Computed values

Compound & Space group & Theory & Remark & Result & measured \\
\hline
BaNb₂O₆ & Pbam, No. 55 & Boltzmann equation in the hybrid HSE06 & - & wave-like tunneling fraction of κ_L at room temperature from the Boltzmann transport equation with HSE06 21.32 %; κ_L anisotropy (max/min) at room temperature from the HSE06 phonon BTE 4.07; κ_L along the lowest-κ direction at room temperature (HSE06, BTE) 1.55 W/m-K; mean relative phonon linewidth at room temperature (BTE, HSE06) 4.48 %; HSE06-BTE ⟨κ_l⟩ at room temperature 3.19 W/m-K; HSE06 mean lattice thermal conductivity κ_lat at room temperature including boundary scattering in 20 nm grains 2.58 W/m-K & - \\
Tm₂PtN₂ & I4/mmm, No. 139 & Boltzmann equation in the hybrid HSE06 & - & wave-like tunneling fraction of κ_L at room temperature from the Boltzmann transport equation with HSE06 0.98 %; mean relative phonon linewidth at room temperature (BTE, HSE06) 1.11 % & - \\
β-Y₂Si₂O₇ & - & Boltzmann equation in the hybrid HSE06 & - & wave-like tunneling fraction of κ_L at room temperature from the Boltzmann transport equation with HSE06 3.00 %; κ_L anisotropy (max/min) at room temperature from the HSE06 phonon BTE 1.57; κ_L along the lowest-κ direction at room temperature (HSE06, BTE) 7.36 W/m-K; mean relative phonon linewidth at room temperature (BTE, HSE06) 1.60 %; κ_l,avg (HSE06, T = 300 K) 9.36 W/m-K & thermal conductivity = 6.3 W/(m K) (polycrystal, 295 K, steady-state thermoreflectance) \\
Ca₄MgZn(AsO₄)₄·4H₂O & P1̄, No. 2 & Boltzmann equation in the hybrid HSE06 & - & wave-like tunneling fraction of κ_L at room temperature from the Boltzmann transport equation with HSE06 22.00 %; κ_L anisotropy (max/min) at room temperature from the HSE06 phonon BTE 1.51; κ_L along the lowest-κ direction at room temperature (HSE06, BTE) 1.95 W/m-K; mean relative phonon linewidth at room temperature (BTE, HSE06) 2.90 %; κ_l,avg (HSE06, T = 300 K) 2.47 W/m-K & - \\
Ca₂Mg(BO₃)₂ & C2/m, No. 12 & Boltzmann equation in the hybrid HSE06 & - & wave-like tunneling fraction of κ_L at room temperature from the Boltzmann transport equation with HSE06 22.00 %; κ_L anisotropy (max/min) at room temperature from the HSE06 phonon BTE 1.25; phonon thermal conductivity κ_ph at room temperature in the direction of poorest heat conduction, calculated with HSE06 2.61 W/m-K; mean relative phonon linewidth at room temperature (BTE, HSE06) 4.90 %; HSE06-BTE ⟨κ_l⟩ at room temperature 2.91 W/m-K & - \\
KHo2CuSe4 & Cmcm & Boltzmann equation in the hybrid HSE06 & - & wave-like tunneling fraction of κ_L at room temperature from the Boltzmann transport equation with HSE06 8.11 %; κ_L anisotropy (max/min) at room temperature from the HSE06 phonon BTE 1.96; κ_L along the lowest-κ direction at room temperature (HSE06, BTE) 1.31 W/m-K; mean relative phonon linewidth at room temperature (BTE, HSE06) 2.46 %; κ_l,avg (HSE06, T = 300 K) 1.77 W/m-K & - \\
Th2S3-type Ti₂O₃ & - & Boltzmann equation in the hybrid HSE06 & - & wave-like tunneling fraction of κ_L at room temperature from the Boltzmann transport equation with HSE06 2.02 %; κ_L anisotropy (max/min) at room temperature from the HSE06 phonon BTE 2.04; phonon thermal conductivity κ_ph at room temperature in the direction of poorest heat conduction, calculated with HSE06 13.74 W/m-K; mean relative phonon linewidth at room temperature (BTE, HSE06) 0.63 %; HSE06-BTE ⟨κ_l⟩ at room temperature 19.13 W/m-K & Ti2O3 (corundum type, R-3c): thermal conductivity = 4.4 W/(m K) (298 K, lattice part) \\
KSbP₂S₆ & P2₁, No. 4 & Boltzmann equation in the hybrid HSE06 & - & wave-like tunneling fraction of κ_L at room temperature from the Boltzmann transport equation with HSE06 33.97 %; κ_L anisotropy (max/min) at room temperature from the HSE06 phonon BTE 1.53; κ_L along the lowest-κ direction at room temperature (HSE06, BTE) 0.30 W/m-K; mean relative phonon linewidth at room temperature (BTE, HSE06) 5.50 %; κ_l,avg (HSE06, T = 300 K) 0.391 W/m-K & - \\
BaHf(BO₃)₂ & R3̄, No. 148 & Boltzmann equation in the hybrid HSE06 & - & wave-like tunneling fraction of κ_L at room temperature from the Boltzmann transport equation with HSE06 10.29 %; κ_L anisotropy (max/min) at room temperature from the HSE06 phonon BTE 2.12; κ_L along the lowest-κ direction at room temperature (HSE06, BTE) 1.58 W/m-K; average frequency-normalised phonon broadening at room temperature at the HSE06 level 3.7 %; HSE06-BTE ⟨κ_l⟩ at room temperature 2.75 W/m-K & - \\
B₄C & Cm, No. 8 & Boltzmann equation in the hybrid HSE06 & - & wave-like tunneling fraction of κ_L at room temperature from the Boltzmann transport equation with HSE06 0.19 %; κ_L anisotropy (max/min) at room temperature from the HSE06 phonon BTE 1.17; κ_L along the lowest-κ direction at room temperature (HSE06, BTE) 162.90 W/m-K; mean relative phonon linewidth at room temperature (BTE, HSE06) 0.17 %; κ_l,avg (HSE06, T = 300 K) 175.5 W/m-K & B4C (R-3m): thermal conductivity = 30 W/(m K) (ceramic, 298 K, approximate) \\
CaHfN2 & R-3m & Boltzmann equation in the hybrid HSE06 & - & wave-like tunneling fraction of κ_L at room temperature from the Boltzmann transport equation with HSE06 1.33 %; κ_L anisotropy (max/min) at room temperature from the HSE06 phonon BTE 1.69; κ_L along the lowest-κ direction at room temperature (HSE06, BTE) 10.45 W/m-K; mean relative phonon linewidth at room temperature (BTE, HSE06) 2.03 %; κ_l,avg (HSE06, T = 300 K) 15.2 W/m-K & - \\
La₂InN & Cmcm, No. 63 & Boltzmann equation in the hybrid HSE06 & - & wave-like tunneling fraction of κ_L at room temperature from the Boltzmann transport equation with HSE06 4.60 %; mean relative phonon linewidth at room temperature (BTE, HSE06) 3.58 % & - \\
SnV₃O₉ & Cc, No. 9 & Boltzmann equation in the hybrid HSE06 & - & wave-like tunneling fraction of κ_L at room temperature from the Boltzmann transport equation with HSE06 54.16 %; average frequency-normalised phonon broadening at room temperature at the HSE06 level 6.6 % & - \\
BiMg₂GaN₄ & Pmn2₁, No. 31 & Boltzmann equation in the hybrid HSE06 & - & wave-like tunneling fraction of κ_L at room temperature from the Boltzmann transport equation with HSE06 0.30 %; κ_L anisotropy (max/min) at room temperature from the HSE06 phonon BTE 1.37; κ_L along the lowest-κ direction at room temperature (HSE06, BTE) 40.95 W/m-K; average frequency-normalised phonon broadening at room temperature at the HSE06 level 0.4 %; κ_l,avg (HSE06, T = 300 K) 49.01 W/m-K & - \\
CuZn₂InSe₄ & I4̄2m, No. 121 & Boltzmann equation in the hybrid HSE06 & - & wave-like tunneling fraction of κ_L at room temperature from the Boltzmann transport equation with HSE06 1.88 %; κ_L anisotropy (max/min) at room temperature from the HSE06 phonon BTE 1.04; κ_L along the lowest-κ direction at room temperature (HSE06, BTE) 7.77 W/m-K; mean relative phonon linewidth at room temperature (BTE, HSE06) 1.70 %; κ_l,avg (HSE06, T = 300 K) 7.87 W/m-K & - \\
Sn₅Se₇ & C2/m, No. 12 & Boltzmann equation in the hybrid HSE06+D3 & relaxed again to a volume 9% smaller than its try's & wave-like tunneling fraction of κ_L at room temperature from the Boltzmann transport equation with HSE06 19.53 %; mean relative phonon linewidth at room temperature (BTE, HSE06) 3.91 % & - \\
Ba₄PtO₆ & R3̄c, No. 167 & Boltzmann equation in the hybrid HSE06 & - & wave-like tunneling fraction of κ_L at room temperature from the Boltzmann transport equation with HSE06 12.69 %; κ_L anisotropy (max/min) at room temperature from the HSE06 phonon BTE 1.20; κ_L along the lowest-κ direction at room temperature (HSE06, BTE) 2.43 W/m-K; mean relative phonon linewidth at room temperature (BTE, HSE06) 2.22 %; κ_l,avg (HSE06, T = 300 K) 2.59 W/m-K & - \\
NpTi2O6 & C2/m & Boltzmann equation in the hybrid HSE06 & - & wave-like tunneling fraction of κ_L at room temperature from the Boltzmann transport equation with HSE06 7.87 %; average frequency-normalised phonon broadening at room temperature at the HSE06 level 3.3 % & - \\
AgAl3As2Te2 & P-4m2 & Boltzmann equation in the hybrid HSE06 & - & wave-like tunneling fraction of κ_L at room temperature from the Boltzmann transport equation with HSE06 2.64 %; κ_L anisotropy (max/min) at room temperature from the HSE06 phonon BTE 2.91; κ_L along the lowest-κ direction at room temperature (HSE06, BTE) 1.48 W/m-K; mean relative phonon linewidth at room temperature (BTE, HSE06) 1.70 %; HSE06-BTE ⟨κ_l⟩ at room temperature 3.37 W/m-K; HSE06 mean lattice thermal conductivity κ_lat at room temperature including boundary scattering in 20 nm grains 1.57 W/m-K & - \\
SrZn₂O₃ & Immm, No. 71 & Boltzmann equation in the hybrid HSE06 & - & wave-like tunneling fraction of κ_L at room temperature from the Boltzmann transport equation with HSE06 11.80 %; κ_L anisotropy (max/min) at room temperature from the HSE06 phonon BTE 1.19; κ_L along the lowest-κ direction at room temperature (HSE06, BTE) 3.64 W/m-K; mean relative phonon linewidth at room temperature (BTE, HSE06) 5.58 %; HSE06-BTE ⟨κ_l⟩ at room temperature 4.00 W/m-K; HSE06 mean lattice thermal conductivity κ_lat at room temperature including boundary scattering in 20 nm grains 2.43 W/m-K & - \\
zircon-type GdVO₄ & - & Boltzmann equation in the hybrid HSE06 & - & wave-like tunneling fraction of κ_L at room temperature from the Boltzmann transport equation with HSE06 4.95 %; average frequency-normalised phonon broadening at room temperature at the HSE06 level 1.9 % & - \\
Mg2VO3 & P-3m1 & Boltzmann equation in the hybrid HSE06 & - & wave-like tunneling fraction of κ_L at room temperature from the Boltzmann transport equation with HSE06 0.82 %; mean relative phonon linewidth at room temperature (BTE, HSE06) 0.63 % & - \\
Cu₂InAlS₄ & I4̄, No. 82 & Boltzmann equation in the hybrid HSE06 & - & wave-like tunneling fraction of κ_L at room temperature from the Boltzmann transport equation with HSE06 2.13 %; lattice thermal conductivity anisotropy κ_max/κ_min at room temperature (HSE06) 1.01; phonon thermal conductivity κ_ph at room temperature in the direction of poorest heat conduction, calculated with HSE06 5.98 W/m-K; average frequency-normalised phonon broadening at room temperature at the HSE06 level 3.6 %; HSE06-BTE ⟨κ_l⟩ at room temperature 6.00 W/m-K & - \\
ScAlN2 & Pmc21 & Boltzmann equation in the hybrid HSE06 & - & wave-like tunneling fraction of κ_L at room temperature from the Boltzmann transport equation with HSE06 0.32 %; κ_L anisotropy (max/min) at room temperature from the HSE06 phonon BTE 1.53; κ_L along the lowest-κ direction at room temperature (HSE06, BTE) 40.23 W/m-K; mean relative phonon linewidth at room temperature (BTE, HSE06) 0.55 %; κ_l,avg (HSE06, T = 300 K) 53.5 W/m-K & - \\